1. monoclinic KO3Cl, strained +0.75% in shear between [100] and [010]: DFT-PBE calculated minimum direct band gap 5.551 eV [measured: unstrained KO3Cl (P21/m): band gap = 8.0 eV (reflection and photoemission yield spectra)]
2. Zr2Si3C3Sn2 (space group P3m1, no. 156): PET-MAD-S 1.6 (machine-learned potential) (remark: doubtful: it includes the strain energy of another functional's geometry) formation enthalpy 0.29 eV per atom
3. LiCaSn (space group P-6m2, no. 187): DFT-r2SCAN lowest optical-branch frequency at the BZ center (negative for an imaginary mode) 66.56 1/cm
4. NiGaAs (space group F-43m): SevenNet-0 (machine-learned potential) formation enthalpy -0.29 eV per atom
5. NbCrN2 (space group Pmm2, no. 25): DFT-PBEsol lattice parameter a 2.734 Å, b-axis lattice constant 2.808 Å, lattice constant c 4.838 Å, mass per unit volume 7.732 g cm⁻³, mean nearest-neighbour (NN) spacing 2.098 Å, minimum first-shell distance around N 2.075 Å
6. La2FeCoO6 (space group P-1, no. 2), +4.5% strain along [100], no Poisson relaxation: MACE-MPA-0 (machine-learned potential) energy difference ΔE with respect to the unstrained lattice 16.59 meV/atom, applied uniaxial stress (σ > 0 for tension) 9.263 GPa
7. Ru2B3 (space group P63/mmc, no. 194), +1% biaxial strain parallel to (0001): DFT-PBEsol atomic volume 9.4 A^3/atom [measured: unstrained Ru2B3 (P63/mmc): volume = 9.36 Å³/atom (diffraction)]
8. orthorhombic FeB4, 5 GPa: DFT (LDA) mean density of states in a window of roughly ±0.2 eV centred on EF 0.329 states/eV per atom
9. ScInN2 (space group R-3m): PET-MAD-S 1.6 (machine-learned potential) lowest optical-branch frequency at the BZ center (negative for an imaginary mode) 104.7 1/cm
10. rock-salt InN (space group Fm-3m): GFN1-xTB (tight binding) Hill-averaged shear modulus GH 72.24 GPa, Hill-averaged Young's modulus 181.6 GPa, C11 287.9 GPa, C12 42.55 GPa, C44 49.92 GPa, ν (Hill average) 0.257
11. Y2Si3N4O3 (space group P-421m): MACE-MPA-0 (machine-learned potential) formation enthalpy -2.19 eV per atom
12. AsTaO4 (space group Pnna): HSE06@PBE calculated E_gap 4.39 eV
13. Li9Sn4 (space group P63/mmc, no. 194), +1.6% biaxial strain in (0001), no Poisson relaxation: PBE+D3 mean density of states in a window of roughly ±0.4 eV centred on EF 0.238 states/eV per atom
14. HfZrTi2O8 (space group Pmm2, no. 25), +1.2% uniaxial strain parallel to [001]: DFT-PBEsol energy difference ΔE with respect to the unstrained lattice 0.717 meV/atom, applied uniaxial stress (σ > 0 for tension) 1.531 GPa
15. B2 PdMn: DFT-PBE maximum local spin moment 3.688 μB [measured: PdMn (P4/mmm): ordered moment = 4.4 μB (for Mn, neutron diffraction)]
16. SrPbNd4O8 (space group Amm2, no. 38), +3% biaxial strain in (010), no Poisson relaxation: DFT-PBE mean nearest-neighbour (NN) spacing 2.374 Å, minimum first-shell distance around Pb 2.358 Å, longest Pb–neighbour distance in the first coordination sphere 2.358 Å
17. SrCdZnAs2 (space group P3m1), +3% biaxial strain in the (0001) plane: DFT-PBEsol lowest optical-branch frequency at the BZ center (negative for an imaginary mode) 58.63 1/cm
18. In2PSb (space group R3m, no. 160): PET-MAD-S 1.6 (machine-learned potential) C44 21.09 GPa
19. V5Ni4Si4 (space group I4/m): DFT-PBE lattice parameter a 9.650 Å, lattice constant c 3.471 Å
20. InGaSeTe (space group P-6m2, no. 187): PBE+D3(BJ) atomic volume 29.3 A^3/atom
21. La3Rh2 (space group R-3, no. 148): SCAN calculated E_gap 0.00 eV
22. CdZn3S2Se2 (space group Cmm2, no. 35), +2.4% biaxial strain in (100), no Poisson relaxation: PBEsol+D3 effective mass of electrons 0.12 m0
23. Cd5STe4 (space group R3m, no. 160), +1.6% uniaxial strain parallel to [11-20]: DFT-PBEsol energy difference ΔE with respect to the unstrained lattice 0.919 meV/atom, applied uniaxial stress (σ > 0 for tension) 0.633 GPa
24. In3Al4P4As3 (space group R3m, no. 160): GFN1-xTB (tight binding) (remark: without LO-TO splitting) highest-frequency Γ mode without LO–TO splitting 417 1/cm